LDA run on FeCoPt2B4 (space group Pm) (remark: doubtful: the average over energy may be far from the value at the Fermi level itself, and can even change the other way) finished: density of states within about 0.2 eV of the Fermi energy = 0.236 states/eV per atom
GGA-PBEsol run on B5N3As2 (space group Imm2) finished: density of states within about 0.2 eV of the Fermi energy = 0.042 states/eV per atom
r²SCAN run on rhombohedral chromium(III) selenide, (0001)-plane biaxial strain: +2.4% (remark: doubtful) finished: density of states within about 0.2 eV of the Fermi energy = 0.072 states/eV per atom, degree of spin polarisation around E_F = 85.34 %
PW91 run on simple cubic silicon finished: density of states within about 0.2 eV of the Fermi energy = 0.434 states/eV per atom, mean carrier speed at the Fermi energy = 13.03 10⁵ m/s
GGA-PBE run on EuFe2PAs (space group I4mm), -0.8% uniaxial strain along [100] (remark: doubtful) finished: density of states within about 0.2 eV of the Fermi energy = 0.876 states/eV per atom, degree of spin polarisation around E_F = 40.29 %
PW91 run on L12 PtNi3 (space group Pm-3m) finished: density of states within about 0.2 eV of the Fermi energy = 1.510 states/eV per atom, degree of spin polarisation around E_F = -68.52 %, largest single-site spin moment (m_max) = 0.696 μ_B
r2SCAN+rVV10 run on Co2AlSi2 (space group P-3m1), +3.38% shear strain between [11-20] and [0001] finished: density of states within about 0.2 eV of the Fermi energy = 0.294 states/eV per atom
GGA-PBEsol run on γ-Nb4N3 (space group I4/mmm), +1% biaxial strain in the (100) plane finished: density of states within about 0.2 eV of the Fermi energy = 0.403 states/eV per atom, energy relative to the unstrained structure = 5.129 meV/atom, mean in-plane stress σ_∥ (positive = tensile) = 7.031 GPa
GGA-PBE run on Co (cobalt) (space group Fm-3m) finished: density of states within about 0.2 eV of the Fermi energy = 1.191 states/eV per atom, mean carrier speed at the Fermi energy = 3.675 10⁵ m/s, degree of spin polarisation around E_F = -74.49 %, VRH shear modulus G = 99.89 GPa, polycrystalline Young's modulus (Hill) = 258.7 GPa, elastic tensor component C11 = 287.9 GPa [experiment: Young's modulus = 199.7 GPa (β (fcc), 298 K), C11 = 225 GPa (298 K); Co (P63/mmc): shear modulus = 76.3 GPa]
r²SCAN run on Ta (tantalum) (space group Im-3m), (001)-plane biaxial strain: +1% finished: density of states within about 0.2 eV of the Fermi energy = 1.291 states/eV per atom, mean carrier speed at the Fermi energy = 5.979 10⁵ m/s
GGA-PBE run on MnS (manganese sulfide) (space group P63/mmc) (remark: doubtful) finished: density of states within about 0.2 eV of the Fermi energy = 0.067 states/eV per atom
GGA-PBE run on PtPd2NiSi2 (space group P-4m2), (100)-plane biaxial strain: +1.5%, cell clamped out of plane finished: density of states within about 0.2 eV of the Fermi energy = 0.542 states/eV per atom
WC run on MnCoAgSn (space group F-43m) finished: density of states within about 0.2 eV of the Fermi energy = 0.800 states/eV per atom, mean carrier speed at the Fermi energy = 3.718 10⁵ m/s, degree of spin polarisation around E_F = -38.00 %, largest single-site spin moment (m_max) = 3.402 μ_B
PW91 run on ScMn5Sn2C2 (space group I4/mmm) finished: density of states within about 0.2 eV of the Fermi energy = 0.771 states/eV per atom, degree of spin polarisation around E_F = -34.58 %, largest single-site spin moment (m_max) = 3.234 μ_B
GGA-PBEsol run on YAl3 (space group Fm-3m) finished: density of states within about 0.2 eV of the Fermi energy = 0.610 states/eV per atom, mean carrier speed at the Fermi energy = 7.244 10⁵ m/s
GGA-PBEsol run on HfRuN2 (space group P-6m2) finished: density of states within about 0.2 eV of the Fermi energy = 1.051 states/eV per atom, mean carrier speed at the Fermi energy = 2.121 10⁵ m/s
GGA-PBEsol run on SnReS4, sheet finished: density of states within about 0.2 eV of the Fermi energy = 0.194 states/eV per atom
GGA-PBE run on LiCuBi2S6 (space group R3), (0001)-plane biaxial strain: +2.4%, cell clamped out of plane finished: density of states within about 0.2 eV of the Fermi energy = 0.875 states/eV per atom, energy relative to the unstrained structure = 9.249 meV/atom, mean in-plane stress σ_∥ (positive = tensile) = 2.310 GPa
revPBE run on TiVCo2 (space group Pmm2) finished: density of states within about 0.2 eV of the Fermi energy = 1.238 states/eV per atom, mean carrier speed at the Fermi energy = 2.314 10⁵ m/s
GGA-PBEsol run on AgInCuSn (space group Pm) finished: density of states within about 0.2 eV of the Fermi energy = 0.367 states/eV per atom
GGA-PBE run on TaNbC2 (space group Pmc21), on the lattice of TaNbN2 finished: density of states within about 0.2 eV of the Fermi energy = 0.594 states/eV per atom
PW91 run on WVSi2 (space group Pmm2), (010)-plane biaxial strain: +3.6% finished: density of states within about 0.2 eV of the Fermi energy = 0.627 states/eV per atom, mean carrier speed at the Fermi energy = 3.435 10⁵ m/s
optB88-vdW run on Ba3PbO (space group Pm-3m), in the Sr3PbO lattice finished: density of states within about 0.2 eV of the Fermi energy = 0.185 states/eV per atom, VRH shear modulus G = 41.38 GPa, polycrystalline Young's modulus (Hill) = 106.9 GPa, elastic tensor component C11 = 157.4 GPa, elastic tensor component C12 = 49.73 GPa, elastic tensor component C44 = 34.66 GPa
GGA-PBEsol run on MoNb2CN2 (space group P3m1) finished: density of states within about 0.2 eV of the Fermi energy = 0.510 states/eV per atom, VRH shear modulus G = 121.7 GPa, polycrystalline Young's modulus (Hill) = 323.6 GPa, elastic tensor component C11 = 501.6 GPa, elastic tensor component C12 = 225.9 GPa, elastic tensor component C13 = 239.9 GPa
LDA run on YRu2RhSi2 (space group Cmmm), +3.38% shear strain between [100] and [001] finished: density of states within about 0.2 eV of the Fermi energy = 0.662 states/eV per atom
r²SCAN run on AuAgHg2 (space group Fm-3m), in the AuAgGa2 lattice finished: density of states within about 0.2 eV of the Fermi energy = 0.256 states/eV per atom, mean carrier speed at the Fermi energy = 13.94 10⁵ m/s
GGA-PBE run on PtAl (space group R-3m) finished: density of states within about 0.2 eV of the Fermi energy = 0.267 states/eV per atom, mean carrier speed at the Fermi energy = 9.763 10⁵ m/s
GGA-PBE run on WReSe4 (space group P-6m2) finished: density of states within about 0.2 eV of the Fermi energy = 0.580 states/eV per atom, degree of spin polarisation around E_F = 3.96 %, largest single-site spin moment (m_max) = 0.099 μ_B
GGA-PBEsol run on HfNi2Si2 (space group I4/mmm), +1.6% biaxial strain in the (001) plane finished: density of states within about 0.2 eV of the Fermi energy = 0.500 states/eV per atom
PBE+SOC run on TaAg3 (space group Pm-3m) finished: density of states within about 0.2 eV of the Fermi energy = 1.634 states/eV per atom, mean carrier speed at the Fermi energy = 1.902 10⁵ m/s
GGA-PBEsol run on HfCu5 (space group F-43m), external pressure of 10 GPa finished: density of states within about 0.2 eV of the Fermi energy = 0.543 states/eV per atom
LDA run on SiGe (space group P63/mmc) finished: density of states within about 0.2 eV of the Fermi energy = 0.368 states/eV per atom, mean carrier speed at the Fermi energy = 10.97 10⁵ m/s, VRH shear modulus G = 30.84 GPa, polycrystalline Young's modulus (Hill) = 82.62 GPa, total-energy difference E − E_P3m1 = 259.4 meV/atom, polycrystalline Poisson's ratio ν (Hill average) = 0.340